DFT results

Q: What does PET-OMat-S (machine-learned potential) give for the manganese zirconium titanium oxide Mn2ZrTiO6 (space group R3, #146)?
A: The second-order elastic constant C44 is 45.84 GPa, the polycrystalline Poisson's ratio ν (Hill average) is 0.328, the vL (polycrystal) is 6.716 km/s, the polycrystalline shear wave velocity is 3.397 km/s and the ΘD (elastic) is 495.9 K.

Q: What does HSEsol give for a 2D slab of SnSe2 (tin diselenide)?
A: The theoretical lowest direct bandgap is 1.787 eV.

Task: estimate the DFT (PBEsol) result for the Hf-V-Re compound HfVRe (space group Imma, #74).
Answer: distance from vanadium to the furthest atom in its first coordination sphere 2.579 Å

Q: What does DFT (PBEsol) give for the Cu-Au-Sn compound CuAuSn8 (space group C222, #21)?
A: The average volume per atom is 24.1 Å3/atom.

Task: estimate the PBE0@PBE result for ordered AlSe0.5S0.5 (space group R3m, #160).
Answer: theoretical lowest direct bandgap 3.989 eV

Task: estimate the GW (G0W0@PBE) result for 3C-aluminum nitride (-1% biaxial strain in the (111) plane).
Answer: theoretical bandgap 4.70 eV
As measured, unstrained AlN (zincblende, F-43m) has a band gap of 5.4 eV (indirect).

Task: estimate the AM05 result for TiAu (space group Pm-3m) (on the lattice of TiPd).
Answer: electronic density of states near the Fermi level (within about 0.2 eV) 1.544 states/eV per atom, average electron speed at the Fermi level 3.031 10⁵ m/s, degree of spin polarisation around EF 3.87 % and maximum site-projected spin moment 0.085 Bohr magnetons
Measurements on unstrained TiAu (orthorhombic Pmma) find an ordered moment of 0.15 μB (for Ti, neutron diffraction).

Q: What does DFT (PBEsol) give for WGe2SiO8 (space group C2, #5) (remark: doubtful)?
A: The me* is 3.63 m0.

Task: estimate the DFT (PBEsol) result for HfPtSi (space group Pnma) (+1% biaxial strain in the (001) plane).
Answer: distance from platinum to the furthest atom in its first coordination sphere 3.081 Å and relative change in the (001) interplanar spacing -0.688 %

Task: estimate the DFT (PBE) result for kappa-Fe3AlC (space group Pm-3m) (-0.75% biaxial strain in the (110) plane) (remark: doubtful).
Answer: elastic strain energy 0.848 meV atom⁻¹ and average in-plane normal stress (+ tensile, − compressive) -1.772 GPa

Q: What does DFT (LDA) give for ScSbSe2Te (space group P2/m, #10)?
A: The average volume per atom is 26.6 Å3/atom.

Task: estimate the SCAN result for the potassium zinc phosphide K4ZnP2 (space group R-3m, #166) (+1.5% shear strain between [0001] and [1-100]) (remark: doubtful).
Answer: harmonic average of the effective mass of holes over crystal directions 2.719 m0

Task: estimate the RPBE result for 4H-Au (space group P63/mmc) (+1.5% uniaxial strain along [0001]) (remark: doubtful: the k-mesh, or the interpolation on it, may be too coarse).
Answer: electronic density of states near the Fermi level (within about 0.2 eV) 0.295 states/eV per atom

Task: estimate the DFT (PBE) result for the iron iridium phosphide FeIrP (space group Amm2, #38) (-3% biaxial strain in the (001) plane).
Answer: distance from iridium to the furthest atom in its first coordination sphere 3.177 Å and relative change in the (001) interplanar spacing 4.243 %

Q: What does DFT (r2SCAN) give for the lanthanum iron aluminum oxide La2FeAlO6 (space group P4/mmm, #123) (remark: doubtful)?
A: The maximum site-projected spin moment is 2.339 Bohr magnetons.

Task: estimate the r2SCAN+rVV10 result for BTaC2 (space group P63mc, #186).
Answer: theoretical bandgap 0.46 eV

Q: What does DFT (PBE) give for PtFe (space group C2/m) (remark: doubtful: it includes the strain energy of another functional's geometry)?
A: The formation energy is -0.20 eV per atom.
Experiment gives PtFe (P4/mmm) a formation enthalpy of -45.9 kJ/mol (give or take 0.02).

Task: estimate the DFT (r2SCAN) result for the yttrium scandium gallium nitride YSc4GaN6 (space group Cm, #8) (+1% biaxial strain in the (100) plane).
Answer: cell parameter a 10.20 Å, lattice constant b 4.604 Å, unit cell dimension c 6.506 Å, ρ 4.877 g/cm³, mean nearest-neighbour distance 2.187 Å and shortest center-to-vertex distance in the N coordination polyhedron 2.142 Å

Q: What does TPSS give for rock-salt YBi (space group Fm-3m)?
A: The average volume per atom is 31.4 Å3/atom.

Q: What does rigid-ion Morse (force field) give for ordered Ge0.25Si0.75O2 (space group Immm, #71) (remark: without LO-TO splitting)?
A: The ω_max(Γ) is 1035 1/cm.

Task: estimate the WC result for a sheet of ZrPtS2Se2 (+1.5% uniaxial strain along a shortest lattice vector).
Answer: me* 0.40 m0

Q: What does DFT (r2SCAN) give for Li2NaPb (space group Fm-3m)?
A: The average volume per atom is 21.3 Å3/atom.

Task: estimate the PET-OMat-S (machine-learned potential) result for GaIn2NSb2 (space group P3m1, #156).
Answer: GH 16.96 GPa, polycrystalline Young's modulus (Hill) 45.30 GPa, second-order elastic constant C11 64.55 GPa, second-order elastic constant C12 35.35 GPa, second-order elastic constant C13 30.23 GPa and second-order elastic constant C33 95.12 GPa

Task: estimate the PBE+U result for MnAl2O4 spinel (space group Fd-3m).
Answer: formation energy -3.05 eV per atom
When it is measured, the formation enthalpy is -501.4 kcal/mol (spinel, 298 K).